CsCl-type thallium fluoride by HSE → theoretical smallest valence-to-conduction band separation at the same k-point 2.92 eV, ρ_calc 9.37 g/cm³, E_hull (compound itself excluded from the hull) 146 meV/atom [expt.: TlF (orthorhombic, Pbcm): density 8.36 g/cm³]
CoAsP2 in Immm by r²SCAN → mean atomic volume 15.2 Å³ per atom
ω-hafnium by r²SCAN → formation energy per atom 0.03 eV/atom
OsInMnO6 in P-42_1m by r²SCAN → mean atomic volume 10.9 Å³ per atom
IrHfLa in P4/nmm by GGA-PBE → theoretical bandgap energy 0.00 eV
PbCaSr in Pnma by r²SCAN → mean atomic volume 35.6 Å³ per atom [expt.: volume 35.84 Å³/atom (diffraction)]
ZnCu2B2S5 in P1 by r²SCAN → r2SCAN-calculated ε_inf 7.37
ThCoI6 in R3 by r2SCAN+U+rVV10 → ρ_calc 5.45 g/cm³, E_hull (compound itself excluded from the hull) 33 meV/atom
BaVHO2 in Cmcm by r2SCAN+U+rVV10 → ρ_calc 5.46 g/cm³, E_hull (compound itself excluded from the hull) -13 meV/atom
ThCr2B6 in Immm by r²SCAN → ρ_calc 7.84 g/cm³, E_hull (compound itself excluded from the hull) -5 meV/atom, E_coh 6.12 eV/atom, total density of states (TDOS) at EF 0.29 per eV per atom
Bi3S4Br in C2/m by HSE → theoretical bandgap energy 1.20 eV
GaSrBO4 in Cc by DD-r2SCANH with spin-orbit coupling → excess of the smallest direct bandgap over the fundamental bandgap at the DD-r2SCANH level 0.00 eV